Compound  Space group  System  Method  Remark  Volume [Å3/atom]  experiment
LaGaGe (lanthanum gallium germanide)  #109  -  vdW-DF-cx  -  23.1  -
CrSn2 intermetallic  #70  -  MACE-MPA-0 (machine-learned potential)  not the ground state  20.1  volume 19.60 Å³/atom (diffraction)
NbMoS4 (niobium molybdenum sulfide)  #160  -  PBE+D3(BJ)  -  17.7  -
SmAgGa3  I-4m2  -  MACE-MPA-0 (machine-learned potential)  -  19.9  -
Cs6AuCuO2 (cesium gold copper oxide)  #187  (0001) biaxial strain, ε = +1%  PBEsol  -  36.7  -
CdCuV2O7 (cadmium copper vanadium oxide)  #5  -  PBEsol  doubtful: the run may have ended in a false, metastable or unconverged electronic or spin state  12.7  -
TaSiC2  #6  under uniaxial strain of -0.75% in the [001] direction  CHGNet 0.3.0 (machine-learned potential)  -  12.2  -
ScYN2  P4/mmm  -  r2SCAN  -  13.2  -
IrCo intermetallic  #166  (0001) biaxial strain, ε = -2.4%  PET-OMat-S (machine-learned potential)  -  12.4  -
C2Si3  Imm2  -  optB88-vdW  doubtful: it relaxed to a cell whose proportions differ from the given one's by over 8%  12.4  -
Ga3Al3N4Sb2  P3m1  at 4 GPa  rev-vdW-DF2  -  14.9  -
MnFe4Co3 intermetallic  #6  under uniaxial strain of -0.5% in the [001] direction  PBEsol  -  11.1  -